Compound  Symmetry  System  Theory  Volume [Å³ per atom]  expt.
SmScSi  I4/mmm  -2.4% biaxial strain in the (100) plane  PBEsol  23  unstrained SmScSi (I4/mmm): volume 23.48 Å³/atom (diffraction)
Mo₂Hf₃C₃N₂  I4/mmm, tetragonal  -  N12  11  -
V₃B₂  P4/mbm, tetragonal  -0.8% equibiaxial strain in (001)  SevenNet-l3i5 (machine-learned potential)  10  unstrained V3B2 (P4/mbm): volume 10.02 Å³/atom (diffraction)
TiCuIn₂S₄  Amm2, orthorhombic  -  PBEsol  23  -